AlN (Fm-3m) | CHGNet 0.3.0 (machine-learned potential) (remark: without LO-TO splitting) | highest-frequency Γ mode without LO–TO splitting 287 cm-1 [expt.: AlN (F-43m): highest zone-centre phonon = 646 cm⁻¹ (film, infrared spectroscopic ellipsometry)]
intermetallic RuIr₂ (No. 164) | DFT (PBE) | lattice parameter a 2.715 angstrom | c-axis lattice parameter 6.678 angstrom | mass per unit volume 18.91 g/cm3 | mean distance to the closest neighbouring atom 2.695 angstrom
As, sheet, +3% uniaxial strain in its plane, at right angles to a shortest lattice vector | DFT-LDA | E_vac − E_CBM 4.11 eV
W3VS8 (Pmm2), +2.4% shear strain between [001] and [100] | r²SCAN+rVV10 | computed bandgap 0.00 eV
Ga3AsSb2 (P3m1), on the lattice of In3AsSb2 | DFT (PBEsol) | mean distance to the closest neighbouring atom 2.711 angstrom | mean distance d_avg of the 4 nearest atoms from the Ga site 2.764 angstrom
BaSrHfNbO₆ (No. 216) | DFT (PBEsol) | E_form -3.17 eV per atom
intermetallic CoAgCu₆ (No. 123) | optB88-vdW | net spin moment 0.13 μB per atom
AgInSSe (No. 9) | PET-OMat-S (machine-learned potential) | Hill shear modulus 15.23 GPa | aggregate Young's modulus Y (VRH) 41.25 GPa | isotropic Poisson ratio (VRH) 0.354 | polycrystalline longitudinal sound velocity 3.621 km s⁻¹ | transverse wave speed cT in a polycrystalline solid 1.723 km s⁻¹ | Debye temperature ΘD from the average sound velocity 192.3 K
WSeO₆ (No. 99) | DFT (PBEsol) | bulk modulus B0 103 GPa
Li2CuTeS3I (Cm), +1% biaxial strain in the (010) plane | DFT (PBEsol) | electron effective mass 0.38 m₀
indium aluminum nitride (InAlN₂) (No. 156) | r2SCAN meta-GGA | mean atomic volume 12.9 Å^3/atom
lutetium indium gallium nitride (Lu₃InGaN₅) (No. 160), constrained to the Sc₃InGaN₅ lattice | HSE03 | computed bandgap 1.79 eV
Y₂Ni₃SbCl (No. 160) | DFT (PBEsol) | N(E) within ~0.2 eV of EF 0.597 states/eV per atom
GaIn₂NAs₂ (No. 119) | DFT (PBE) | bulk modulus B0 69 GPa
Sr3TeO6 (R-3) | CHGNet 0.3.0 (machine-learned potential) | bulk modulus B0 95 GPa
lithium tantalum vanadium oxide (Li₂TaVO₆) (No. 148), constrained to the Li₂TaAsO₆ lattice | DFT (PBE) (remark: without LO-TO splitting) | highest-frequency Γ mode without LO–TO splitting 875 cm-1
Zn₃P₂ (trizinc diphosphide) (No. 224) | r2SCAN meta-GGA | mean atomic volume 18.0 Å^3/atom [expt.: Zn3P2 (P42/nmc): volume = 18.59 Å³/atom (diffraction)]
cadmium tin magnesium oxide (CdSnMgO₃) (No. 99), 4 GPa | PBE+D3(BJ) (remark: doubtful) | electron effective mass 0.43 m₀
B1 rubidium fluoride, biaxial ε∥ = -2%, (110) plane | DFT (PBE) | mean atomic volume 23.1 Å^3/atom [expt.: unstrained RbF (Fm-3m): volume = 22.43 Å³/atom (diffraction)]
zirconium tungsten carbide (ZrW₃C₄) (No. 166) | r2SCAN meta-GGA | E_form -0.12 eV per atom
InGa₃N₂As₂ (No. 6), +0.5% [010] uniaxial strain | DFT (PBE) | maximum first-shell bond length around indium 2.665 angstrom | mean ε_trans -0.141 %
PbMgSeTe (No. 160) | DFT (PBEsol) | mean atomic volume 26.9 Å^3/atom
VO₂ (vanadium(IV) oxide) (No. 225) | DFT (PBE) | N(E) within ~0.2 eV of EF 0.622 states/eV per atom | average vF 1.497 10⁵ m/s | electron spin polarization in an energy window around EF 100 % | highest spin magnetic moment among all atomic sites 1.013 μB
Ge₃C₅ (No. 215) | DFT (PBEsol) | mean atomic volume 10.2 Å^3/atom
Sr2CaO3 (P-3m1) | DFT (PBE) | mean atomic volume 16.4 Å^3/atom
AsTe (No. 216) | PET-OMAD-S (machine-learned potential) | mean atomic volume 35.1 Å^3/atom
intermetallic Pd₂CuSn (No. 187) | PET-OMat-S (machine-learned potential) | elastic stiffness c11 108.5 GPa | elastic stiffness c12 116.0 GPa | elastic stiffness c13 90.42 GPa | elastic stiffness c33 188.1 GPa | elastic stiffness c44 49.05 GPa
intermetallic Ag₃AuCu₂Sn₂ (No. 38) | LAK | computed bandgap 0.00 eV
WMoS₃Te (No. 156) | PET-OMat-S+D3(BJ) (machine-learned potential) | mean atomic volume 19.0 Å^3/atom
intermetallic Ho₂GdOsNi (No. 12) | PBE+U (remark: 4f levels left out) | computed gap between occupied and unoccupied bands at the sampled k-points (may overestimate the band gap, reported as 0 below 0.1 eV) 0.00 eV
rock-salt GaN (Fm-3m), -4.5% biaxial strain in the (001) plane | PBE+D2 | mean atomic volume 9.2 Å^3/atom [expt.: unstrained GaN (P63mc): volume = 11.52 Å³/atom (diffraction)]
Sb₂Te₃ (diantimony tritelluride) (No. 166) | optB88-vdW | mean atomic volume 34.3 Å^3/atom [expt.: volume = 31.97 Å³/atom (302 K, diffraction)]